SevenNet-0 (machine-learned potential) run on monoclinic CdZn₃O₄ [No. 8] finished: formation enthalpy = -1.3 eV per atom
RPBE run on α′-Ga₂S₃ [No. 9] (remark: doubtful: it includes the strain energy of another functional's geometry) finished: formation enthalpy = -0.6 eV per atom [observed: formation enthalpy -516 kJ/mol (298 K, thermochemical tables)]
DFT (PBEsol) run on monoclinic GaAlIn₃Sb₅ [No. 8] finished: formation enthalpy = -0.1 eV per atom
AM05 run on triclinic Os₂Ru₂GeSn₃ [No. 1] finished: formation enthalpy = 0.1 eV per atom
PET-OMAD-S (machine-learned potential) run on trigonal Ga₂AlPAs₂ [No. 156] finished: formation enthalpy = -0.4 eV per atom
DFT-LDA run on triclinic Ta₃Nb₃P₄N₂ [No. 1] finished: formation enthalpy = -1.0 eV per atom
MACE-MPA-0 (machine-learned potential) run on tetragonal Ag₂AlGaTe₄ [No. 82] finished: formation enthalpy = -0.4 eV per atom
PBE+D3(BJ) run on monoclinic Hf₂VS₄Se₂ [No. 8] finished: formation enthalpy = -1.3 eV per atom
DFT (PBE) run on Fe2CoPt2Ni3 [C2/m] finished: formation enthalpy = -0.1 eV per atom
PET-OMat-S (machine-learned potential) run on orthorhombic Zr₂VC₃ [No. 71] finished: formation enthalpy = -0.6 eV per atom
DFT (PBE) run on rhombohedral CoSnO₃ [No. 161] (remark: not the ground state) finished: formation enthalpy = -1.2 eV per atom
DFT (PBE) run on W₄TeS₇, 2D form finished: formation enthalpy = -0.6 eV per atom
PBE+D3 run on orthorhombic SbSI [No. 62] finished: formation enthalpy = -0.6 eV per atom [observed: SbSI (phase not stated): formation enthalpy -25.4 kcal/mol (vapour pressure measurement)]
DFT (r2SCAN) run on Sn₄MgCd₃O₈, 2D form (remark: doubtful: it includes the strain energy of another functional's geometry) finished: formation enthalpy = -1.2 eV per atom
PET-OMat-S (machine-learned potential) run on monoclinic Mn₃FePt₅Ni₇ [No. 3] finished: formation enthalpy = -0.2 eV per atom
DFT (PBE) run on rhombohedral Ga₄AlSb₅ [No. 160] (remark: doubtful: it includes the strain energy of another functional's geometry) finished: formation enthalpy = -0.2 eV per atom
PET-MAD-S 1.6 (machine-learned potential) run on Ti3PtSi4 [Pm] finished: formation enthalpy = -0.6 eV per atom
DFT-LDA run on monoclinic Sn₂Pb₅Si [No. 6] finished: formation enthalpy = 0.2 eV per atom
DFT (PBEsol) run on trigonal MoW₂O₉ [No. 164] finished: formation enthalpy = -2.1 eV per atom
MACE-MPA-0 (machine-learned potential) run on orthorhombic SnHf₂O₆ [No. 21] finished: formation enthalpy = -2.8 eV per atom
DFT (PBE) run on VTaC2 [P4/mmm] finished: formation enthalpy = -0.5 eV per atom
MS2 run on SiGe [Iba2] (remark: doubtful: it includes the strain energy of another functional's geometry) finished: formation enthalpy = 0.2 eV per atom
MACE-MPA-0 (machine-learned potential) run on orthorhombic In₂Ga₂PAs₂Sb [No. 25] finished: formation enthalpy = -0.2 eV per atom
MACE-MPA-0 (machine-learned potential) run on tetragonal Ca₂SnHfO₆ [No. 99] finished: formation enthalpy = -2.9 eV per atom